{"formula": "Ga2AlN3", "sg": "P31m", "xc": "DFT (LDA)", "theoretical VBM–CBM gap [eV]": 2.78, "experiment": "Ga2AlN3 (alloy, P63mc): band gap 4.09 eV (film, photoluminescence peak)"}
{"formula": "Ta2In", "sg": "I4/mmm", "xc": "hybrid DFT (HSE06)", "theoretical VBM–CBM gap [eV]": 0.00}
{"formula": "tetragonal GeO2", "case": "+1% uniaxial strain along [110]", "xc": "hybrid DFT (HSE06)", "theoretical VBM–CBM gap [eV]": 3.71, "experiment": "unstrained GeO2 (rutile, P42/mnm): band gap 4.68 eV (10 K, optical absorption)"}
{"formula": "rock-salt RbCl", "sg": "Fm-3m", "xc": "DD-RSH-CAM", "theoretical VBM–CBM gap [eV]": 8.70, "experiment": "band gap 8.2 eV (rocksalt, 80 K, direct, Γ15(3/2)-Γ1 interband threshold, optical absorption)"}
{"formula": "ordered In0.25Ga0.5Al0.25As", "sg": "Amm2", "xc": "hybrid DFT (HSE06)", "theoretical VBM–CBM gap [eV]": 1.20}
{"formula": "NaLiZrF6", "sg": "P312", "xc": "DFT (PBEsol)", "theoretical VBM–CBM gap [eV]": 7.00}
{"formula": "BaHfAu2Ga2", "sg": "P-6m2", "xc": "HSE03", "theoretical VBM–CBM gap [eV]": 0.00}
{"formula": "RbPtO6Br", "sg": "P312", "case": "on the lattice of RbPtO6I", "xc": "CAM-B3LYP", "theoretical VBM–CBM gap [eV]": 5.58}
{"formula": "ordered Ga0.2Al0.8N", "sg": "R3m", "xc": "r2SCAN+D3(BJ)", "theoretical VBM–CBM gap [eV]": 3.49}
{"formula": "LiCa3Ru2Ga6", "sg": "R3m", "xc": "hybrid DFT (HSE06)", "theoretical VBM–CBM gap [eV]": 0.00}
{"formula": "RhCu2", "sg": "I4/mmm", "xc": "HSEsol", "theoretical VBM–CBM gap [eV]": 0.00}
{"formula": "ordered Na0.5Li1.5BeTe1.5S0.5", "sg": "Cm", "xc": "HISS", "theoretical VBM–CBM gap [eV]": 3.49}
{"formula": "MoN", "sg": "P63/mmc", "case": "+2.4% biaxial strain in the (11-20) plane, other dimensions held", "xc": "MS-PBEl", "theoretical VBM–CBM gap [eV]": 0.00, "experiment": "unstrained MoN (phase not stated): band gap 0 eV (a metal, no gap)"}
{"formula": "MnPtCu2", "sg": "I4/mmm", "xc": "hybrid DFT (HSE06)", "theoretical VBM–CBM gap [eV]": 0.00}
{"formula": "Ba2TlIO6", "sg": "R-3", "xc": "DFT (r2SCAN)", "theoretical VBM–CBM gap [eV]": 2.52}
{"formula": "SrRhGe3", "sg": "I4mm", "xc": "AM05", "theoretical VBM–CBM gap [eV]": 0.00}
{"formula": "LiFeF6", "sg": "P312", "case": "on the lattice of LiRuF6", "xc": "DD-PBE0", "theoretical VBM–CBM gap [eV]": 5.33}
{"formula": "ordered Ga0.2Sc0.8N", "sg": "Imm2", "xc": "AM05", "theoretical VBM–CBM gap [eV]": 2.43}
{"formula": "ordered AlSCl0.5Br0.5", "sg": "Cm", "case": "+1.2% biaxial strain in the (010) plane", "xc": "DFT (LDA)", "theoretical VBM–CBM gap [eV]": 3.11}
{"formula": "OsPdBi", "sg": "F-43m", "xc": "optB88-vdW", "theoretical VBM–CBM gap [eV]": 0.00}
{"formula": "ordered Cd0.75Zn0.25S0.75Te0.25", "sg": "Pm", "case": "+0.5% biaxial strain in the (010) plane", "xc": "DFT (r2SCAN)", "theoretical VBM–CBM gap [eV]": 1.18}
{"formula": "CuPb2As3", "sg": "Cc", "case": "+1.5% biaxial strain in the (010) plane", "xc": "SG4", "theoretical VBM–CBM gap [eV]": 0.00}
{"formula": "Ir", "sg": "I4/mmm", "xc": "DFT (PBEsol)", "theoretical VBM–CBM gap [eV]": 0.00, "experiment": "Ir (phase not stated): band gap 0 eV (metallic, no gap)"}
{"formula": "BaZnTe2O7", "sg": "Ama2", "case": "-3% biaxial strain in the (001) plane, other dimensions held", "xc": "hybrid DFT (HSE06)", "theoretical VBM–CBM gap [eV]": 3.86}
{"formula": "ordered ZrS0.5Se0.5Te", "sg": "P3m1", "xc": "HSE12s+SOC", "theoretical VBM–CBM gap [eV]": 0.00}
{"formula": "BaIn2TeSe3", "sg": "C2", "case": "-1% biaxial strain in the (100) plane", "xc": "HISS+SOC", "theoretical VBM–CBM gap [eV]": 2.59}
{"formula": "wurtzite AlSb", "xc": "PBEsol+D3", "theoretical VBM–CBM gap [eV]": 1.02, "experiment": "AlSb (F-43m): band gap 1.65 eV (300 K)"}
{"formula": "W2GeP", "sg": "P4mm", "xc": "SOGGA11", "theoretical VBM–CBM gap [eV]": 0.00}
{"formula": "alpha-PbO2", "sg": "Pbcn", "case": "-0.5% uniaxial strain along [100]", "xc": "DFT (r2SCAN)", "theoretical VBM–CBM gap [eV]": 0.00, "experiment": "unstrained PbO2 (β, P42/mnm): optical gap 1.7 eV"}
{"formula": "In3AlN3As", "sg": "Cm", "xc": "DFT (LDA)", "remark": "doubtful: the gap is so narrow that the bands may be crossed or inverted", "theoretical VBM–CBM gap [eV]": 0.09}
{"formula": "In3Al2N4As", "sg": "R3m", "xc": "hybrid DFT (HSE06)", "theoretical VBM–CBM gap [eV]": 0.00}
{"formula": "PdPt3Sn4", "sg": "Pm", "xc": "rMS-RPBEl", "theoretical VBM–CBM gap [eV]": 0.00}